Calculated properties

When K2ScBO4 [F-43m, No. 216] is calculated with DFT (r2SCAN), the volume is 15.1 Å³/atom.
When Zn3GeO4 [Cm] (at 4 GPa) is calculated with PET-OMat-S (machine-learned potential), the volume is 12.8 Å³/atom.
We ran DFT-PBEsol on SrCo2ZrO6 [P4/mmm, No. 123] (at 9 gigapascals) and found that its volume is 9.6 Å³/atom.
Experiment gives LaS (Fm-3m) a volume of 24.24 Å³/atom (diffraction). We ran vdW-DF-cx on rock-salt LaS [Fm-3m] and found that its volume is 25.0 Å³/atom.
Experimentally, unstrained BN (P63/mmc) has a volume of 9.04 Å³/atom (diffraction). We ran rev-vdW-DF2 on h-BN [P63/mmc, No. 194] ([1-100] axis strained uniaxially by +1%) and found that its volume is 9.0 Å³/atom.
We ran MACE-MPA-0 (machine-learned potential) on BaPbSn2O6 [P4/mmm, No. 123] and found that its volume is 14.3 Å³/atom.
When Ba2CuTeSe6 [I4/m, No. 87] is calculated with DFT-PBEsol, the volume is 27.6 Å³/atom.
As measured, CdSO4 (Pmn21) has a volume of 12.12 Å³/atom (diffraction). When α-CdSO4 [Pmn21, No. 31] is calculated with PET-OMat-S (machine-learned potential), the volume is 13.1 Å³/atom.
We ran GFN1-xTB (tight binding) on zinc-blende AlP [F-43m, No. 216] ([110] axis strained uniaxially by +1.6%) and found that its volume is 21.7 Å³/atom.
We ran DFT-PBEsol on ordered FeAs0.5Sb0.5 [Amm2, No. 38] and found that its volume is 15.0 Å³/atom.
We ran PBE+U on Eu2Pt6NiIn16 [Cmmm] and found that its volume is 22.7 Å³/atom.
When ScTaP2 [P-3m1] (+2% biaxial strain in the (0001) plane) is calculated with DFT-PBEsol, the volume is 17.4 Å³/atom.
When MoReS2Se2 [P3m1, No. 156] (at 1.5 gigapascals) is calculated with PBE+D3(BJ), the volume is 17.6 Å³/atom.
When Ba2PTaS6 [R-3] is calculated with DFT-PBE, the volume is 23.1 Å³/atom.
We ran DFT-PBEsol on Si2CGe [R3m, No. 160] (+4.5% (0001) biaxial strain) and found that its volume is 17.2 Å³/atom.
Experimentally, unstrained SiO2 (P3121) has a volume of 12.58 Å³/atom (diffraction). We ran optB88-vdW on SiO2 [C2, No. 5] ([010] axis strained uniaxially by -3%) and found that its volume is 16.9 Å³/atom.
When Ta2Nb2MoWN6 [P-6] is calculated with PET-OMat-S (machine-learned potential), the volume is 11.4 Å³/atom.
We ran DFT (LDA) on ordered Sn0.5Ge0.5O [P4/nmm, No. 129] and found that its volume is 14.7 Å³/atom.
We ran PET-OMat-S (machine-learned potential) on W4Nb [I4/mmm, No. 139] and found that its volume is 16.5 Å³/atom.
We ran DFT-PBE on Na3CuI4 [R-3m] (at 0.5 GPa) and found that its volume is 30.7 Å³/atom.
When Os3NiSb3As5 [Pm, No. 6] (-3% (001) biaxial strain) is calculated with PET-OMat-S (machine-learned potential), the volume is 18.1 Å³/atom.
When ordered Hf0.5Zr0.5O2 [Pc, No. 7] (-2% (100) biaxial strain) is calculated with MACE-MPA-0 (machine-learned potential), the volume is 11.7 Å³/atom.
We ran MACE-MPA-0 (machine-learned potential) on Hg2STe [P-4m2] (-1% biaxial strain in the (001) plane) and found that its volume is 31.8 Å³/atom.
We ran PET-OMat-S (machine-learned potential) on NaGeI3 [Pm-3m, No. 221] and found that its volume is 41.6 Å³/atom.